DFT results

formula, space group, system, method, remark, result, measured
cubic Sr₂RuBiO₆, "Fm3̄m, cubic", -, LDA, not the ground state, maximum local spin moment 1.817 μ_B, -
tetragonal NaEuHf₂F₁₁, "I4/m, tetragonal", -, PBE+U, -, maximum local spin moment 6.740 μ_B, -
Mn4Ga5Sn, P4/m, -, PBE, -, maximum local spin moment 2.980 μ_B, -
Ni, Fm-3m, spins alternating (111) planes, PBEsol, -, maximum local spin moment 0.205 μ_B; E − E(FM start) 51.01 meV per Ni atom, "Ni (fcc, Fm-3m): ordered moment 0.6 μB (for Ni, 0 K, neutron diffraction)"
MnSnS2, C2/m, -, PBEsol, -, maximum local spin moment 4.096 μ_B, -
tetragonal strontium copper tellurate, "I4/m, tetragonal", -, LAK, -, maximum local spin moment 0.711 μ_B, "ordered moment 0.69 μB (tetragonal double perovskite, powder, for Cu, 1.5 K, neutron diffraction)"
tetragonal Fe₂Co₂PtNi, "P4mm, tetragonal", "biaxial ε_∥ = +1.2%, (001) plane", PBEsol, -, maximum local spin moment 2.794 μ_B, -
trigonal lanthanum gadolinium oxide, "P3m1, trigonal", "biaxial ε_∥ = -1%, (0001) plane", PBE, -, maximum local spin moment 6.773 μ_B; strain-induced change in total energy 2.561 meV/atom; average in-plane stress (σ_xx + σ_yy)/2 (tensile > 0) -2.521 GPa, -
CrAsSe₄, -, "nanosheet, ε_biax = +1.5% in plane", HSEsol, "doubtful: the k-mesh, or the interpolation on it, may be too coarse", maximum local spin moment 2.981 μ_B, -
rhombohedral Ba₂NiB₆O₁₂, "R3̄, rhombohedral", -, PBE, -, maximum local spin moment 1.627 μ_B, -
Lu2MnO4, P4/ncc, -, PBE+U, -, maximum local spin moment 4.460 μ_B, -
rhombohedral Mn₂ZrTiO₆, "R3, rhombohedral", "biaxial ε_∥ = +2.4%, (0001) plane", RPBE, not the ground state, maximum local spin moment 4.367 μ_B, -
VFeP2S6, C2, at 4 GPa, HSE06, -, maximum local spin moment 3.402 μ_B, -
HfVS3Se, -, sheet, HSE06, -, maximum local spin moment 1.206 μ_B, -
trigonal TaMo₃S₅Se₃, "P3m1, trigonal", "+3% biaxial strain in (0001), no Poisson relaxation", LDA, doubtful, maximum local spin moment 0.011 μ_B, -
CuCrO2, C2/m, -, LDA+U, -, maximum local spin moment 2.719 μ_B, "CuCrO2 (R-3m): ordered moment 2.8 μB (single crystal, for Cr, 5 K, neutron diffraction)"
cobaltous bromide, -, nanosheet, revPBE, -, maximum local spin moment 2.482 μ_B, -
orthorhombic Cs₂MnFeS₄, "Imm2, orthorhombic", "-3% biaxial strain in (001), no Poisson relaxation", PBE, not the ground state, maximum local spin moment 2.220 μ_B; strain-induced change in total energy 6.863 meV/atom; average in-plane stress (σ_xx + σ_yy)/2 (tensile > 0) -1.240 GPa, -
Ba3Mn2O8, R-3m, -, HSE06, -, maximum local spin moment 1.785 μ_B, -
monoclinic LiFe₂OF₅, "Pc, monoclinic", -, PBE+U, -, maximum local spin moment 4.320 μ_B, -
triclinic Zn₂BiVO₆, "P1̄, triclinic", -, r²SCAN, -, maximum local spin moment 0.000 μ_B, -
Ruddlesden-Popper Sr₃Fe₂O₆, -, -, PBE, -, maximum local spin moment 3.485 μ_B, -
monoclinic LuTiSi₂O₇, "C2/c, monoclinic", -, HSE06, -, maximum local spin moment 0.923 μ_B, -
GaFeO3, R32, +2.4% biaxial strain in the (11-20) plane, optB88-vdW, not the ground state, maximum local spin moment 4.067 μ_B, "unstrained GaFeO3 (Pc2_1n, Pna21): ordered moment 3.9 μB (for Fe, Fe1 site)"
monoclinic K₂CoI₄, "P2₁/m, monoclinic", "biaxial ε_∥ = -0.8%, (001) plane", optB88-vdW, -, maximum local spin moment 2.324 μ_B, -
triclinic Tl₂AuCoF₆, "P1̄, triclinic", -, r²SCAN, -, maximum local spin moment 2.820 μ_B, -
tetragonal Mn₃S₂Se, "I4̄m2, tetragonal", ferromagnetically ordered, LAK, -, maximum local spin moment 4.492 μ_B, -
triclinic Na₂Li₃Fe₅O₁₀, "P1̄, triclinic", -, r²SCAN, -, maximum local spin moment 4.100 μ_B, -
rhombohedral Sr₃EuSi₈, "R32, rhombohedral", -, PBE, -, maximum local spin moment 6.781 μ_B, -
triclinic NaCrAsO₄, "P1̄, triclinic", -, r²SCAN, -, maximum local spin moment 3.690 μ_B, -
triclinic Cs₄MnSn₂O₇, "P1̄, triclinic", -, PBE+U, -, maximum local spin moment 4.570 μ_B, -
cubic Au₂Mn₂OF₆, "Fd3̄m, cubic", -, r²SCAN, -, maximum local spin moment 4.220 μ_B, -